Simulation summary

Ca₆SiGeO₂ (space group P4/mmm) was studied in BEEF-vdW, where its bulk modulus K equals 56 GPa.
NaSb3O4Br2 (space group Amm2) was studied in mTASK, where its average electron effective mass equals 0.65 m₀.
Ga4NAs2P (space group R3m) (at 2.5 GPa) was studied in DFT-r2SCAN, where its volume strain ε_V equals -2.655 %.
FeNb₂S₆ (space group Cm) (uniaxial strain ∥ [010]: -0.8%) was studied in DFT (LDA) (remark: doubtful), where its average electron effective mass equals 0.50 m₀.
Within DFT-PBEsol, FrLiHgS₂ (space group I-4m2) is found to have a ΔE_f of -0.90 eV atom⁻¹.
Ni₇Zn₃ (space group C2/m) (in the Ni₇Cu₃ lattice) was studied in DFT-PBEsol, where its electronic density of states near the Fermi level (within about 0.2 eV) equals 0.977 states/eV per atom, its spin polarization near E_F equals -25.04 % and its highest spin magnetic moment among all atomic sites equals 0.251 μB.
Within DFT-HSE06, BaSrAu2S2H2 (space group P4mm) (on the lattice of BaSrAu2S2F2) is found to have a calculated bandgap energy of 1.46 eV.
Within DFT-HSE06, Na₂LiAu₃C₆ (space group R32) (remark: doubtful: two programs disagree under PBEsol) is found to have an optical reflectance for 589 nm light of 11.67 % and an absorption index k at 589 nm of 0.000.
MgZrGa6 (space group C2/m) (P4/mmm order) was studied in DFT-r2SCAN, where its cell volume per atom equals 17.2 Å3/atom.
Sr3Ca5Ni2S12 (space group R32) was studied in TPSS, where its calculated bandgap energy equals 0.45 eV.
SbGaO₃ (space group Cm) was studied in MACE-MPA-0 (machine-learned potential), where its ΔE_f equals -1.68 eV atom⁻¹.
Ti₃Co₅Al₄ (space group Pmm2) was studied in BEEF-vdW (remark: doubtful: it includes the strain energy of another functional's geometry), where its ΔE_f equals -0.40 eV atom⁻¹.
Within BEEF-vdW, Pb₃CdBi (space group P2₁/m) is found to have a calculated bandgap energy of 0.00 eV.
TlSe-type In₀.₅Ga₀.₅Se (space group I4/mcm) (I4/mcm symmetry prior to optimization) was studied in DFT-PBEsol, where its ΔE_f equals -0.47 eV atom⁻¹.
wurtzite MgSe (space group P63mc) (-2.25% uniaxial strain along [11-20]) was studied in MN15, where its calculated minimum direct energy gap equals 4.721 eV, its E_strain equals 1.926 meV atom⁻¹ and its uniaxial stress (+ tensile, − compressive) equals -1.040 GPa. Experimentally, unstrained MgSe (zincblende, F-43m) has a band gap of 4.0 eV.
Mg₆Co₂Ag (space group P-3m1) was studied in MACE-MPA-0 (machine-learned potential) (remark: without LO-TO splitting), where its highest-frequency Γ mode without LO–TO splitting equals 295 cm^-1.
Ti₃Pd₂NiGa₂Al (space group Amm2) was studied in DFT-PBEsol, where its ΔE_f equals -0.64 eV atom⁻¹.
ScPb₂TaO₆ (space group P4/mmm) was studied in revTPSS, where its calculated minimum direct energy gap equals 2.026 eV.
Ca2V2N3 (space group C2/m) (on the lattice of Ca2Fe2N3) was studied in DFT-PBEsol, where its mean nearest-neighbour distance equals 1.990 angstrom and its mean V-site bond distance (CN = 4) equals 1.906 angstrom.
anatase (titanium(IV) oxide) was studied in optB88-vdW, where its median ħω of optical transitions equals 4.964 eV.
Cd₄HgS₄Te (space group Cm) (biaxially strained by +0.8% in the (001) plane) was studied in DFT-PBEsol (remark: doubtful: the gap is so narrow that the bands may be crossed or inverted), where its calculated minimum direct energy gap equals 0.138 eV.
IrIn₂ (space group Fm-3m) was studied in LAK, where its ΔE_f equals -0.33 eV atom⁻¹.
Mg₂Pb₂SSe₃ (space group P3m1) was studied in DFT-r2SCAN, where its calculated minimum direct energy gap equals 1.909 eV.
Within DFT-PBEsol, K2MoOCl5 (space group I4mm) (-3% uniaxial strain along [100]) is found to have a cell volume per atom of 24.7 Å3/atom. As measured, unstrained K2MoOCl5 (Pnma) has a volume of 25.21 Å³/atom (diffraction).